Calculated properties

With DFT-PBEsol, we obtain for MgSnP2O8 (C2/m, #12) (remark: without LO-TO splitting) a maximum zone-center phonon frequency (no LO-TO splitting) of 1216 cm-1. With DFT-PBEsol, we obtain for BaSiO3 (Pm-3m, #221) (lattice fixed to that of SrSiO3) (remark: without LO-TO splitting) a maximum zone-center phonon frequency (no LO-TO splitting) of 613 cm-1. Calculations on W2SnS3Se3 (Cm, #8) (+1.6% equibiaxial strain in (001)) with r2SCAN+D3(BJ) (remark: without LO-TO splitting) yield a maximum zone-center phonon frequency (no LO-TO splitting) of 381 cm-1. With DFT-PBEsol, we obtain for SrTiV2O8 (P-3m1, #164) (remark: without LO-TO splitting) a maximum zone-center phonon frequency (no LO-TO splitting) of 969 cm-1. Calculations on Ti2ZrVGe2 (P-4m2, #115) (-0.5% equibiaxial strain in (001)) with HSEsol (remark: without LO-TO splitting) yield a maximum zone-center phonon frequency (no LO-TO splitting) of 355 cm-1. With DFT-PBEsol, we obtain for La6Cu3Ni (Amm2, #38) (under uniaxial strain of +1% in the [010] direction) (remark: without LO-TO splitting) a maximum zone-center phonon frequency (no LO-TO splitting) of 128 cm-1. Calculations on Cd5S4Se (Cm, #8) with Stillinger-Weber (force field) (remark: without LO-TO splitting) yield a maximum zone-center phonon frequency (no LO-TO splitting) of 378 cm-1. With PET-OMat-S (machine-learned potential), we obtain for Ti2Ru3Al (P4/mmm, #123) (remark: without LO-TO splitting) a maximum zone-center phonon frequency (no LO-TO splitting) of 354 cm-1. With PET-MAD-S 1.6 (machine-learned potential), we obtain for MgLa4Cu (P4/mmm) (remark: doubtful: it relaxed to a cell whose proportions differ from the given one's by over 8%; without LO-TO splitting) a maximum zone-center phonon frequency (no LO-TO splitting) of 190 cm-1. With SevenNet-l3i5+D3(BJ) (machine-learned potential), we obtain for CsAcTeSe (R3m) (remark: without LO-TO splitting) a maximum zone-center phonon frequency (no LO-TO splitting) of 130 cm-1. With DFT-PBEsol, we obtain for HfAuIn (F-43m, #216) (remark: without LO-TO splitting) a maximum zone-center phonon frequency (no LO-TO splitting) of 163 cm-1. With DFT-r2SCAN, we obtain for TeO2 (C2, #5) (P = 4.5 GPa) (remark: without LO-TO splitting) a maximum zone-center phonon frequency (no LO-TO splitting) of 767 cm-1. Measurements on TeO2 (P43212) at ambient pressure find a highest zone-centre phonon of 786 cm⁻¹ (single crystal, 85 K, Raman scattering).